GGA-PBE gives InLi (space group Pm-3m) a longitudinal wave speed c$_{L}$ in a polycrystal of 3.444 km/s, a shear sound speed (polycrystalline) of 2.053 km/s and a Debye temperature (elastic) of 249.1 K.

MACE-MPA-0 (machine-learned potential) gives ordered NiIn$_{1.25}$Ga$_{0.75}$ (space group P-43m) a longitudinal wave speed c$_{L}$ in a polycrystal of 3.893 km/s, a shear sound speed (polycrystalline) of 1.937 km/s and a Debye temperature (elastic) of 244.1 K.

PET-OMat-S (machine-learned potential) gives MoCoSi (space group F-43m) a longitudinal wave speed c$_{L}$ in a polycrystal of 6.101 km/s, a shear sound speed (polycrystalline) of 3.051 km/s and a Debye temperature (elastic) of 420.7 K.

CHGNet 0.3.0 (machine-learned potential) gives trinickel silicide (Ni$_{3}$Si) (space group Pm-3m) (cell parameters taken from Ni$_{3}$Ge) a longitudinal wave speed c$_{L}$ in a polycrystal of 4.906 km/s, a shear sound speed (polycrystalline) of 1.737 km/s and a Debye temperature (elastic) of 261.4 K.

PET-MAD-S 1.6 (machine-learned potential) predicts that palladium (Pd) (space group Fm-3m) has a longitudinal wave speed c$_{L}$ in a polycrystal of 4.369 km/s, a shear sound speed (polycrystalline) of 1.819 km/s and a Debye temperature (elastic) of 249.1 K. When Pd (Fm-3m) is measured, the longitudinal speed of sound is 4540 m/s (fcc, 293 K), the transverse speed of sound is 1900 m/s (fcc) and the Debye temperature is 274 K (low-temperature value).

MACE-MPA-0 (machine-learned potential) predicts that BaSrHf2O6 (space group Fm-3m) has a longitudinal wave speed c$_{L}$ in a polycrystal of 6.159 km/s, a shear sound speed (polycrystalline) of 3.569 km/s and a Debye temperature (elastic) of 483.2 K.

SevenNet-0 (machine-learned potential) gives Sn$_{3}$HfBa$_{4}$O$_{12}$ (space group Im-3m) a longitudinal wave speed c$_{L}$ in a polycrystal of 5.967 km/s, a shear sound speed (polycrystalline) of 3.442 km/s and a Debye temperature (elastic) of 464.3 K.

CHGNet 0.3.0 (machine-learned potential) gives Sr3PBi (space group Pm-3m) a longitudinal wave speed c$_{L}$ in a polycrystal of 2.974 km/s, a shear sound speed (polycrystalline) of 1.357 km/s and a Debye temperature (elastic) of 135.1 K.

PET-OMat-S (machine-learned potential) predicts that Pt$_{6}$FeMn (space group Fm-3m) (cell parameters taken from MnFeNi$_{6}$) has a longitudinal wave speed c$_{L}$ in a polycrystal of 7.229 km/s, a shear sound speed (polycrystalline) of 3.472 km/s and a Debye temperature (elastic) of 520.2 K.

PBE+SOC predicts that rock-salt GeS (space group Fm-3m) has a longitudinal wave speed c$_{L}$ in a polycrystal of 5.468 km/s, a shear sound speed (polycrystalline) of 3.345 km/s and a Debye temperature (elastic) of 404.7 K.

PET-OMat-S (machine-learned potential) predicts that Co$_{3}$Mn (space group Pm-3m) has a longitudinal wave speed c$_{L}$ in a polycrystal of 5.683 km/s, a shear sound speed (polycrystalline) of 3.929 km/s and a Debye temperature (elastic) of 584.1 K.

PET-MAD-S 1.6 (machine-learned potential) predicts that B2 cesium iodide has a longitudinal wave speed c$_{L}$ in a polycrystal of 2.260 km/s, a shear sound speed (polycrystalline) of 1.346 km/s and a Debye temperature (elastic) of 121.5 K. Experimentally, it has a longitudinal speed of sound of 2.212 km/s (CsCl structure, polycrystal, derived from elastic constants and density, VRH average), a transverse speed of sound of 1.276 km/s (CsCl type, 286 K, Hill average of single-crystal elastic constants, ultrasonic pulse) and a Debye temperature of 124 K (single crystal).

PET-OMat-S (machine-learned potential) predicts that γ-copper(I) bromide (space group F-43m) has a longitudinal wave speed c$_{L}$ in a polycrystal of 3.457 km/s, a shear sound speed (polycrystalline) of 1.555 km/s and a Debye temperature (elastic) of 183.2 K. Measurements on it find a longitudinal speed of sound of 3.33 km/s (single crystal, low temperature, resonant Brillouin scattering) and a Debye temperature of 163 K (from elastic constants, from the elastic constants measured by Hanson et al.).

MACE-MPA-0 (machine-learned potential) predicts that PbMg$_{4}$SiO$_{8}$ (space group F-43m) has a longitudinal wave speed c$_{L}$ in a polycrystal of 6.979 km/s, a shear sound speed (polycrystalline) of 3.825 km/s and a Debye temperature (elastic) of 568.4 K.

PET-OMAD-S (machine-learned potential) gives L12 Zn$_{3}$Nb (space group Pm-3m) a longitudinal wave speed c$_{L}$ in a polycrystal of 5.261 km/s, a shear sound speed (polycrystalline) of 2.932 km/s and a Debye temperature (elastic) of 397.9 K.

CHGNet 0.3.0 (machine-learned potential) gives antiperovskite PbCa$_{3}$O (space group Pm-3m) a longitudinal wave speed c$_{L}$ in a polycrystal of 4.262 km/s, a shear sound speed (polycrystalline) of 1.976 km/s and a Debye temperature (elastic) of 231.6 K.

MACE-MPA-0 (machine-learned potential) gives C15 ScAl2 (space group Fd-3m) a longitudinal wave speed c$_{L}$ in a polycrystal of 7.978 km/s, a shear sound speed (polycrystalline) of 4.815 km/s and a Debye temperature (elastic) of 601.6 K.

PET-OMat-S (machine-learned potential) gives AlFeLa$_{2}$O$_{6}$ (space group Fm-3m) (remark: not the ground state) a longitudinal wave speed c$_{L}$ in a polycrystal of 6.788 km/s, a shear sound speed (polycrystalline) of 4.036 km/s and a Debye temperature (elastic) of 594.2 K.

MACE-MPA-0 (machine-learned potential) predicts that Si$_{3}$Sb$_{4}$ (space group Fd-3m) has a longitudinal wave speed c$_{L}$ in a polycrystal of 3.601 km/s, a shear sound speed (polycrystalline) of 1.596 km/s and a Debye temperature (elastic) of 179.4 K.

r²SCAN predicts that GaFe$_{3}$C (space group Pm-3m) (remark: doubtful) has a longitudinal wave speed c$_{L}$ in a polycrystal of 6.149 km/s, a shear sound speed (polycrystalline) of 3.264 km/s and a Debye temperature (elastic) of 488.2 K.

PET-OMat-S (machine-learned potential) gives cubic dicalcium stannide a longitudinal wave speed c$_{L}$ in a polycrystal of 4.360 km/s, a shear sound speed (polycrystalline) of 2.597 km/s and a Debye temperature (elastic) of 258.9 K.

PET-OMAD-S (machine-learned potential) gives platinum diarsenide (PtAs$_{2}$) (space group Pa-3) a longitudinal wave speed c$_{L}$ in a polycrystal of 4.797 km/s, a shear sound speed (polycrystalline) of 2.687 km/s and a Debye temperature (elastic) of 340.3 K. In experiments on it, the Debye temperature is 325 K (approximate).

PET-MAD-S 1.6 (machine-learned potential) gives copper monosulfide (CuS) (space group F-43m) a longitudinal wave speed c$_{L}$ in a polycrystal of 5.194 km/s, a shear sound speed (polycrystalline) of 2.233 km/s and a Debye temperature (elastic) of 290.8 K.

MACE-MPA-0 (machine-learned potential) predicts that cubic perovskite PbKCl$_{3}$ has a longitudinal wave speed c$_{L}$ in a polycrystal of 3.163 km/s, a shear sound speed (polycrystalline) of 1.616 km/s and a Debye temperature (elastic) of 161.6 K.

PET-OMAD-S (machine-learned potential) gives zincblende gallium bismuthide a longitudinal wave speed c$_{L}$ in a polycrystal of 2.847 km/s, a shear sound speed (polycrystalline) of 1.438 km/s and a Debye temperature (elastic) of 151.7 K.

GGA-PBEsol predicts that PtSb (space group Fm-3m) has a longitudinal wave speed c$_{L}$ in a polycrystal of 3.811 km/s, a shear sound speed (polycrystalline) of 1.623 km/s and a Debye temperature (elastic) of 199.8 K.

PET-OMat-S (machine-learned potential) predicts that B2 AlPd has a longitudinal wave speed c$_{L}$ in a polycrystal of 5.328 km/s, a shear sound speed (polycrystalline) of 2.579 km/s and a Debye temperature (elastic) of 353.5 K.

SevenNet-l3i5 (machine-learned potential) predicts that perovskite VSrO$_{3}$ (at 12 GPa) has a longitudinal wave speed c$_{L}$ in a polycrystal of 7.728 km/s, a shear sound speed (polycrystalline) of 3.133 km/s and a Debye temperature (elastic) of 472.8 K.

PET-OMat-S (machine-learned potential) gives Fe$_{4}$GdMg (space group F-43m) (remark: not the ground state) a longitudinal wave speed c$_{L}$ in a polycrystal of 4.029 km/s, a shear sound speed (polycrystalline) of 2.523 km/s and a Debye temperature (elastic) of 335.2 K.

PET-OMat-S (machine-learned potential) predicts that L12 Ni$_{3}$Ti has a longitudinal wave speed c$_{L}$ in a polycrystal of 6.307 km/s, a shear sound speed (polycrystalline) of 3.405 km/s and a Debye temperature (elastic) of 499.0 K.

PET-OMat-S (machine-learned potential) gives RuRb$_{4}$S$_{4}$ (space group P-43m) a longitudinal wave speed c$_{L}$ in a polycrystal of 2.436 km/s, a shear sound speed (polycrystalline) of 1.392 km/s and a Debye temperature (elastic) of 141.8 K.

EAM (force field) gives ferrite (iron) a longitudinal wave speed c$_{L}$ in a polycrystal of 5.893 km/s, a shear sound speed (polycrystalline) of 3.194 km/s and a Debye temperature (elastic) of 466.5 K. As measured, it has a longitudinal speed of sound of 5957 m/s (293 K), a transverse speed of sound of 3.24 km/s (polycrystal, 295 K) and a Debye temperature of 460 K (α, calorimetric, specific heat).